DFT results

Q: What does SG4 give for Ga$_7$P$_2$Bi$_4$Sb (R3m) (remark: doubtful: it includes the strain energy of another functional's geometry)?
A: The E$_{form}$ is 0.03 eV atom⁻¹.

Task: estimate the HSE06 result for CuSn$_2$ (Fm$\bar{3}$m) (remark: doubtful: it includes the strain energy of another functional's geometry).
Answer: E$_{form}$ 0.07 eV atom⁻¹

Q: What does SOGGA give for La$_2$AuCuGe$_2$ (P$\bar{6}$m2)?
A: The E$_{form}$ is -0.77 eV atom⁻¹.

Q: What does r2SCAN give for NaLiZnPbSe$_4$ (Pc)?
A: The E$_{form}$ is -0.81 eV atom⁻¹.

Q: What does PET-MAD-S 1.6 (machine-learned potential) give for SiGe$_4$C (P3m1)?
A: The E$_{form}$ is 0.41 eV atom⁻¹.

Q: What does PBEsol give for BaHgAsH (P4/nmm)?
A: The E$_{form}$ is -0.54 eV atom⁻¹.

Task: estimate the r2SCAN result for Ca$_2$ZnPtN (P4/mmm).
Answer: E$_{form}$ -0.70 eV atom⁻¹

Q: What does HSE06 give for ZrSi4C5 (P3m1) (remark: doubtful: it includes the strain energy of another functional's geometry)?
A: The E$_{form}$ is -0.14 eV atom⁻¹.

Task: estimate the OFR2 result for TiMo2Pt (Ama2) (remark: doubtful: it includes the strain energy of another functional's geometry).
Answer: E$_{form}$ -0.37 eV atom⁻¹

Q: What does rVV10 give for ZrWSe2Te2 (P-6m2)?
A: The E$_{form}$ is -0.45 eV atom⁻¹.

Q: What does r2SCAN give for CdCu$_4$O$_5$ (I$\bar{4}$m2)?
A: The E$_{form}$ is -0.62 eV atom⁻¹.

Task: estimate the HSE06 result for Ta$_4$RhAu$_3$ (I4/mmm).
Answer: E$_{form}$ -0.17 eV atom⁻¹

Q: What does HSE06 give for Sc$_4$Zn$_3$AgSn$_4$ (Imm2)?
A: The E$_{form}$ is -0.48 eV atom⁻¹.

Q: What does r2SCAN give for Hf$_2$CuSn (P4/mmm)?
A: The E$_{form}$ is -0.19 eV atom⁻¹.

Q: What does r2SCAN give for CuNiH$_3$ (Pm$\bar{3}$m)?
A: The E$_{form}$ is 0.18 eV atom⁻¹.

Task: estimate the PBEsol result for Zn$_2$Cd$_2$SSe$_2$Te (Cm).
Answer: E$_{form}$ -0.56 eV atom⁻¹

Q: What does LDA give for NaAg2TlCl6 (R3)?
A: The E$_{form}$ is -0.96 eV atom⁻¹.

Q: What does r2SCAN give for MgZnSi$_2$Sb$_4$ (I$\bar{4}$)?
A: The E$_{form}$ is -0.06 eV atom⁻¹.

Q: What does LDA give for Zr$_2$Co (I4/mcm)?
A: The E$_{form}$ is -0.29 eV atom⁻¹.
Experiment gives it a formation enthalpy of -79.3 kJ/mol (by direct synthesis calorimetry).

Q: What does vdW-DF-cx give for AlGeO$_3$ (P$\bar{3}$1m) (remark: doubtful: it includes the strain energy of another functional's geometry)?
A: The E$_{form}$ is -2.45 eV atom⁻¹.

Q: What does HSE06 give for WMnCoGa (I4/mmm)?
A: The E$_{form}$ is 0.52 eV atom⁻¹.

Task: estimate the PBEsol result for SnCuS$_2$ (Pmna).
Answer: E$_{form}$ -0.13 eV atom⁻¹

Task: estimate the PET-OMat-S (machine-learned potential) result for Ga7P5Sb2 (R3m).
Answer: E$_{form}$ -0.28 eV atom⁻¹

Q: What does PET-OMat-S (machine-learned potential) give for Ti$_2$Co (I4/mcm)?
A: The E$_{form}$ is -0.27 eV atom⁻¹.

Task: estimate the BEEF-vdW result for RhPt$_4$Au$_4$ (I4/mmm).
Answer: E$_{form}$ 0.08 eV atom⁻¹

Task: estimate the PBEsol result for LaYRhPd (Amm2).
Answer: E$_{form}$ -0.77 eV atom⁻¹

Task: estimate the SevenNet-0+D3(BJ) (machine-learned potential) result for BiSbSe3 (Pmn21).
Answer: E$_{form}$ -0.35 eV atom⁻¹

Task: estimate the PET-OMAD-S (machine-learned potential) result for InAlSe$_3$ (R3c).
Answer: E$_{form}$ -0.61 eV atom⁻¹

Q: What does rVV10 give for Nb$_2$CSe$_2$ (R$\bar{3}$m)?
A: The E$_{form}$ is -0.76 eV atom⁻¹.

Task: estimate the PBEsol result for InAsSSe3 (P1).
Answer: E$_{form}$ -0.16 eV atom⁻¹

Q: What does MACE-MPA-0 (machine-learned potential) give for ordered Mg$_{0.5}$Zn$_{0.5}$S (R3m)?
A: The E$_{form}$ is -1.10 eV atom⁻¹.

Q: What does PBEsol give for Mn4Zn3GaPb4 (Amm2) (remark: not the ground state)?
A: The E$_{form}$ is 0.20 eV atom⁻¹.